First-principles data

1. URe2 (space group P63/mmc), +2% uniaxial strain along [0001]: MACE-MPA-0 (machine-learned potential) volume per atom 18.2 Å³ per atom; vs measured: unstrained URe2 (P63/mmc): volume 18.24 Å³/atom (diffraction)
2. cadmium metaniobate (space group #12), -2.4% biaxial strain in the (001) plane: DFT (r2SCAN) d_max from Cd to its first coordination shell 2.355 Å, εzz (z normal to the (001) plane) 2.603 %
3. Sr2ErPt4Ga3 (space group P-4m2): SevenNet-l3i5 (machine-learned potential) elastic modulus C44 19.24 GPa, Poisson's ratio (Hill) 0.408, longitudinal acoustic velocity (polycrystalline average) 3.348 km s⁻¹, aggregate shear-wave velocity VS 1.318 km s⁻¹, elastic-constant Debye temperature TD 159.6 K
4. Al3As3InSb (space group #38): mBJ theoretical lowest direct band-gap energy E_dir 1.286 eV
5. TaPd8 (space group I4/mmm): PET-OMat-S (machine-learned potential) enthalpy of formation -0.34 eV/atom
6. Al4As3Ga2P3 (space group #6): DFT-PBEsol enthalpy of formation -0.45 eV/atom
7. Ba3Ni2O12P2Sr (space group #115): DFT (r2SCAN) (remark: doubtful: two programs disagree under PBEsol) R(589 nm) 11.21 %, 589 nm extinction coefficient 0.334
8. Fe2GeMn2Sc4Si3 (space group #6), -3% biaxial strain in the (010) plane: PBEsol+DMFT largest paramagnetic-state d-shell local moment at long times 2.549 μB, largest instantaneous d-shell magnetic moment 2.994 μB
9. NbSSe (space group #164), P-3m1 order with 12% unlike pairs: r2SCAN+D3(BJ) volume per atom 20.5 Å³ per atom
10. Be2HgS2Te (space group #156): PET-OMAD-S (machine-learned potential) (remark: without LO-TO splitting) highest phonon wavenumber at q = 0 (without LO–TO splitting) 673 1/cm
11. Ag3F7Ge (space group #160), +3% uniaxial strain along [11-20], other dimensions held: evGW@r2SCAN theoretical lowest direct band-gap energy E_dir 4.449 eV
12. Cu2InZr5 (space group #139): DFT (r2SCAN) D_calc 7.335 g/cm3, mean distance to the closest neighbouring atom 2.883 Å, a-axis lattice constant 4.368 Å, lattice constant c 16.57 Å, ⟨d⟩ from the In site to its 12 NNs 3.146 Å
13. NiScSi2Ti (space group #12): PET-OMat-S (machine-learned potential) bulk elastic modulus 135 GPa
14. BC3Hf4 (space group #221): RPA@r2SCAN enthalpy of formation -0.86 eV/atom
15. BeHg3Se2Te2 (space group #25): DFT (r2SCAN) R(589 nm) 32.02 %, real refractive index (589 nm) 3.349, real refractive index (193 nm) 1.831, 193 nm extinction coefficient 1.919
16. Mn4GeC2As (space group P-6m2): hybrid DFT (HSE06) density of electronic states g(E) within roughly 0.2 eV on either side of the Fermi level 0.372 states/eV per atom, electron spin polarization in an energy window around EF 16.51 %, maximum local spin moment 3.713 μB